In experiments on unstrained Fe0.25Ni0.75 (Pm-3m), the ordered moment is 3.1 μB (single crystal, for Fe, 300 K, atomically ordered, neutron scattering). We ran PBEsol+SOC on L12 Ni3Fe (Pm-3m) (+1.5% biaxial strain in the (111) plane) and found that its DOS within ~0.2 eV of EF is 0.772 states/eV per atom, its maximum local spin moment is 2.883 Bohr magnetons and its largest orbital moment magnitude on any atom is 0.058 Bohr magnetons.
In the lab, C10H15N3O8 (P1) shows a volume of 8.78 Å³/atom (291 K, diffraction). We ran rVV10 on C10H15N3O8 (P1) and found that its mean atomic volume is 8.5 Å³/atom.
We ran PBEsol+DMFT on ScCo2O6 (P-31m) (on the lattice of Co2BiO6) and found that its calculated E_gap is 0.00 eV.
We ran PBEsol on AgRh2Ge (Fm-3m) and found that its elastic stiffness coefficient c44 is 16.66 GPa, its Poisson's ratio (Voigt–Reuss–Hill average) is 0.444, its polycrystalline longitudinal sound velocity is 4.632 km s⁻¹, its aggregate shear-wave velocity VS is 1.472 km s⁻¹ and its elastic Debye temperature θD is 205.2 K.